Calculated properties

According to PBEsol, rhombohedral AlBN2 (R3m, #160) (+3% biaxial strain in the (0001) plane) has an elastic constant C33 of 613.8 GPa, an elastic constant C44 of 122.0 GPa, an energy relative to the unstrained cell of 25.27 meV/atom, a mean in-plane stress, positive in tension of 15.74 GPa, a Poisson's ratio (Hill average) of 0.276 and a longitudinal speed of sound in a polycrystal of 10.59 km/s.

At the PBEsol level, trigonal AlBPSb (P3m1, #156) (+1.6% uniaxial strain along [0001]) shows an elastic constant C33 of 208.8 GPa, an elastic constant C44 of 41.75 GPa, an energy relative to the unstrained cell of 3.216 meV/atom, a uniaxial stress, positive in tension of 3.327 GPa, a Poisson's ratio (Hill average) of 0.221 and a longitudinal speed of sound in a polycrystal of 6.350 km/s.

According to PBEsol, wurtzite MgS has an elastic constant C33 of 77.27 GPa, an elastic constant C44 of 17.62 GPa, a Poisson's ratio (Hill average) of 0.362, a longitudinal speed of sound in a polycrystal of 6.269 km/s, a transverse speed of sound in a polycrystal of 2.917 km/s and an elastic Debye temperature of 346.3 K.

At the PBEsol level, rhombohedral CdCSe3 (R-3c, #167) shows an elastic constant C33 of 45.15 GPa, an elastic constant C44 of 12.00 GPa, a Poisson's ratio (Hill average) of 0.357, a longitudinal speed of sound in a polycrystal of 3.527 km/s, a transverse speed of sound in a polycrystal of 1.664 km/s and an elastic Debye temperature of 196.4 K.

At the PBEsol level, trigonal BaAlGeH (P3m1, #156) (+0.8% uniaxial strain along [0001]) shows an elastic constant C33 of 62.84 GPa, an elastic constant C44 of 42.19 GPa, an energy relative to the unstrained cell of 0.190 meV/atom, a uniaxial stress, positive in tension of 0.460 GPa, a Poisson's ratio (Hill average) of 0.189 and a longitudinal speed of sound in a polycrystal of 4.651 km/s.

According to PBEsol, hexagonal Ag-Sn compound AgSn3 (P-6m2, #187) has an elastic constant C33 of 102.2 GPa, an elastic constant C44 of 9.70 GPa, a Drude plasma energy (mean over directions) of 7.736 eV, a Drude plasma energy (in the basal plane) of 8.330 eV, a Drude plasma energy (along c) of 6.385 eV and a resistivity times mean free path, ρλ (mean over directions) of 9.597 10⁻¹⁶ Ω m².

According to PBEsol, tetragonal B3N2P (I-4m2, #119) has an elastic constant C33 of 567.7 GPa, an elastic constant C44 of 295.6 GPa, a Poisson's ratio (Hill average) of 0.146, a Vickers hardness (empirical estimate) of 38.38 GPa, a longitudinal speed of sound in a polycrystal of 13.57 km/s and a transverse speed of sound in a polycrystal of 8.736 km/s.

According to PBEsol, HfTa3C4 (P4/mmm) has an elastic constant C33 of 687.4 GPa, an elastic constant C44 of 182.8 GPa, a Poisson's ratio (Hill average) of 0.221, a longitudinal speed of sound in a polycrystal of 6.559 km/s, a transverse speed of sound in a polycrystal of 3.927 km/s and an elastic Debye temperature of 578.0 K.

At the r2SCAN level, hexagonal Nb-Mo-Co compound NbMoCo6 (P-6m2, #187) shows an elastic constant C33 of 524.2 GPa, an elastic constant C44 of 124.4 GPa, a Poisson's ratio (Hill average) of 0.283, a longitudinal speed of sound in a polycrystal of 6.858 km/s, a transverse speed of sound in a polycrystal of 3.775 km/s and an elastic Debye temperature of 556.5 K.

At the PBEsol level, trigonal SrGaSiH (P3m1, #156) (+1.2% biaxial strain in the (0001) plane) shows an elastic constant C33 of 61.99 GPa, an elastic constant C44 of 43.89 GPa, an energy relative to the unstrained cell of 2.691 meV/atom, a mean in-plane stress, positive in tension of 2.047 GPa, a Poisson's ratio (Hill average) of 0.165 and a longitudinal speed of sound in a polycrystal of 5.086 km/s.

At the PBEsol level, tetragonal tantalum niobium nitride (TaNbN) (P4/nmm, #129) shows an elastic constant C33 of 428.1 GPa, an elastic constant C44 of 94.31 GPa, a Drude plasma energy (mean over directions) of 5.364 eV, a Drude plasma energy (in the basal plane) of 6.235 eV, a Drude plasma energy (along c) of 2.931 eV and a resistivity times mean free path, ρλ (mean over directions) of 9.151 10⁻¹⁶ Ω m².

As measured, HfO2 (phase not stated) has a Poisson's ratio of 0.2. According to PBEsol, rutile HfO2 has an elastic constant C33 of 491.2 GPa, an elastic constant C44 of 105.1 GPa, a highest zone-centre vibration of the computed cell of 798.9 cm⁻¹ and a Poisson's ratio (Hill average) of 0.300.

In experiments on AlN (P63mc) at ambient pressure, the C44 is 118 GPa, the Poisson's ratio is 0.24 (ceramic, 298 K, hot-pressed) and the longitudinal speed of sound is 10400 m/s, or 10.4 km/s (single crystal, thickness extensional mode). In experiments on AlN (hexagonal, P63mc) at ambient pressure, the C33 is 395 GPa (single crystal, 298 K). In experiments on AlN (wurtzite, P63mc) at ambient pressure, the transverse speed of sound is 6333 m/s and the Debye temperature is 950 K (0 K, calorimetric). According to PBEsol, aluminum nitride (AlN) (at 8 GPa) has an elastic constant C33 of 378.3 GPa, an elastic constant C44 of 114.1 GPa, a Poisson's ratio (Hill average) of 0.279, a longitudinal speed of sound in a polycrystal of 10.78 km/s, a transverse speed of sound in a polycrystal of 5.969 km/s and an elastic Debye temperature of 916.7 K.

At the PBEsol level, zircon-type ScPO4 shows an elastic constant C33 of 403.1 GPa, an elastic constant C44 of 99.00 GPa, a Poisson's ratio (Hill average) of 0.282, a longitudinal speed of sound in a polycrystal of 8.698 km/s, a transverse speed of sound in a polycrystal of 4.790 km/s and an elastic Debye temperature of 726.8 K.

According to PBEsol, InAlN2 (R-3m) (on the lattice of ScAlN2) has an elastic constant C33 of 553.2 GPa, an elastic constant C44 of 165.5 GPa, a Poisson's ratio (Hill average) of 0.254, a longitudinal speed of sound in a polycrystal of 8.364 km/s, a transverse speed of sound in a polycrystal of 4.804 km/s and an elastic Debye temperature of 743.9 K.

At the PBEsol level, K2NiF4-type Ba2ZrO4 shows an elastic constant C33 of 203.8 GPa, an elastic constant C44 of 44.50 GPa, a Poisson's ratio (Hill average) of 0.287, a longitudinal speed of sound in a polycrystal of 5.666 km/s, a transverse speed of sound in a polycrystal of 3.098 km/s and an elastic Debye temperature of 403.4 K.

As measured, unstrained ZnO (P63mc) has a Poisson's ratio of 0.36 (polycrystal, 298 K) and a longitudinal speed of sound of 6.4 km/s (300 K). As measured, unstrained ZnO (hexagonal, P63mc) has a C44 of 44 GPa. As measured, unstrained ZnO (wurtzite, P63mc) has a C33 of 209.5 GPa (298 K). At the PBEsol level, zinc oxide (ZnO) (+2.4% biaxial strain in the (0001) plane) shows an elastic constant C33 of 170.2 GPa, an elastic constant C44 of 39.81 GPa, an energy relative to the unstrained cell of 7.772 meV/atom, a mean in-plane stress, positive in tension of 4.891 GPa, a Poisson's ratio (Hill average) of 0.359 and a longitudinal speed of sound in a polycrystal of 5.754 km/s.

According to PBEsol, tetragonal WSiAs (P4/nmm, #129) has an elastic constant C33 of 313.0 GPa, an elastic constant C44 of 99.38 GPa, a Drude plasma energy (mean over directions) of 4.429 eV, a Drude plasma energy (in the basal plane) of 4.612 eV, a Drude plasma energy (along c) of 4.036 eV and a resistivity times mean free path, ρλ (mean over directions) of 12.02 10⁻¹⁶ Ω m².

In the lab, NiS (P63/mmc) shows a Debye temperature of 373 K (calorimetric, low-temperature heat capacity). At the PBE level, α-NiS (P63/mmc) shows an elastic constant C33 of 210.9 GPa, an elastic constant C44 of 13.48 GPa, a Poisson's ratio (Hill average) of 0.421, a longitudinal speed of sound in a polycrystal of 5.480 km/s, a transverse speed of sound in a polycrystal of 2.027 km/s and an elastic Debye temperature of 287.9 K.

According to PBEsol, rhombohedral lithium scandium sulfide (LiScS2) (R-3m, #166) has an elastic constant C33 of 92.57 GPa, an elastic constant C44 of 30.59 GPa, a Poisson's ratio (Hill average) of 0.226, a longitudinal speed of sound in a polycrystal of 6.361 km/s, a transverse speed of sound in a polycrystal of 3.785 km/s and an elastic Debye temperature of 482.7 K.

According to PBEsol, VZr2N3 (P-3m1) (remark: doubtful) has an elastic constant C33 of 443.8 GPa, an elastic constant C44 of 200.9 GPa, a Drude plasma energy (mean over directions) of 5.760 eV, a Drude plasma energy (in the basal plane) of 5.623 eV, a Drude plasma energy (along c) of 6.026 eV and a resistivity times mean free path, ρλ (mean over directions) of 8.297 10⁻¹⁶ Ω m².

At the PBEsol level, rhombohedral GaBAs2 (R3m, #160) (+0.8% biaxial strain in the (0001) plane) shows an elastic constant C33 of 220.4 GPa, an elastic constant C44 of 58.51 GPa, an energy relative to the unstrained cell of 1.105 meV/atom, a mean in-plane stress, positive in tension of 1.573 GPa, a Poisson's ratio (Hill average) of 0.210 and a longitudinal speed of sound in a polycrystal of 5.725 km/s.

Measurements on BaMoO4 (I41/a) find a Debye temperature of 295 K (calorimetric, relaxation calorimetry at very low temperatures). According to PBEsol, scheelite-type BaMoO4 has an elastic constant C33 of 84.01 GPa, an elastic constant C44 of 27.91 GPa, a Poisson's ratio (Hill average) of 0.325, a longitudinal speed of sound in a polycrystal of 4.389 km/s, a transverse speed of sound in a polycrystal of 2.237 km/s and an elastic Debye temperature of 294.1 K.

According to PBEsol, NaYSe2 (R-3m) (-1.6% biaxial strain in the (0001) plane) has an elastic constant C33 of 63.69 GPa, an elastic constant C44 of 24.47 GPa, an energy relative to the unstrained cell of 4.206 meV/atom, a mean in-plane stress, positive in tension of -1.656 GPa, a Poisson's ratio (Hill average) of 0.247 and a longitudinal speed of sound in a polycrystal of 4.231 km/s.

According to PBEsol, CSiGe2 (P-4m2) has an elastic constant C33 of 205.5 GPa, an elastic constant C44 of 95.10 GPa, a Poisson's ratio (Hill average) of 0.222, a Vickers hardness (empirical estimate) of 11.42 GPa, a longitudinal speed of sound in a polycrystal of 6.692 km/s and a transverse speed of sound in a polycrystal of 4.001 km/s.

According to PBEsol, rutile RuO2 has an elastic constant C33 of 579.0 GPa, an elastic constant C44 of 115.3 GPa and a Poisson's ratio (Hill average) of 0.347.

At the PBEsol level, trigonal ordered Mg0.5Zn0.5S0.5Se0.5 (P3m1, #156) (-1% biaxial strain in the (0001) plane) shows an elastic constant C33 of 117.0 GPa, an elastic constant C44 of 16.01 GPa, an energy relative to the unstrained cell of 1.818 meV/atom, a mean in-plane stress, positive in tension of -1.104 GPa, a Poisson's ratio (Hill average) of 0.349 and a longitudinal speed of sound in a polycrystal of 4.921 km/s.

At the PBEsol level, hexagonal tantalum rhenium molybdenum phosphide (TaReMoP3) (P-6, #174) shows an elastic constant C33 of 496.8 GPa, an elastic constant C44 of 186.8 GPa, a Drude plasma energy (mean over directions) of 2.963 eV, a Drude plasma energy (in the basal plane) of 2.531 eV, a Drude plasma energy (along c) of 3.677 eV and a resistivity times mean free path, ρλ (mean over directions) of 25.64 10⁻¹⁶ Ω m².

According to PBEsol, tetragonal Nb2W2CN (P4mm, #99) has an elastic constant C33 of 566.4 GPa, an elastic constant C44 of 151.0 GPa, a Drude plasma energy (mean over directions) of 5.044 eV, a Drude plasma energy (in the basal plane) of 5.552 eV, a Drude plasma energy (along c) of 3.828 eV and a resistivity times mean free path, ρλ (mean over directions) of 12.15 10⁻¹⁶ Ω m².

At the PBEsol level, tetragonal ordered AlP0.5As0.5 (P-4m2, #115) shows an elastic constant C33 of 117.8 GPa, an elastic constant C44 of 55.24 GPa, a Poisson's ratio (Hill average) of 0.272, a Vickers hardness (empirical estimate) of 6.447 GPa, a longitudinal speed of sound in a polycrystal of 6.664 km/s and a transverse speed of sound in a polycrystal of 3.730 km/s.

According to PBEsol, CuAl (R-3m) has an elastic constant C33 of 228.8 GPa, an elastic constant C44 of 62.56 GPa, a Poisson's ratio (Hill average) of 0.313, a longitudinal speed of sound in a polycrystal of 5.704 km/s, a transverse speed of sound in a polycrystal of 2.977 km/s and an elastic Debye temperature of 416.2 K.

According to PBEsol, tetragonal ordered Hf0.5Zr0.5NbN2 (I-4m2, #119) has an elastic constant C33 of 677.7 GPa, an elastic constant C44 of 85.23 GPa, a Poisson's ratio (Hill average) of 0.294, a longitudinal speed of sound in a polycrystal of 7.176 km/s, a transverse speed of sound in a polycrystal of 3.873 km/s and an elastic Debye temperature of 578.1 K.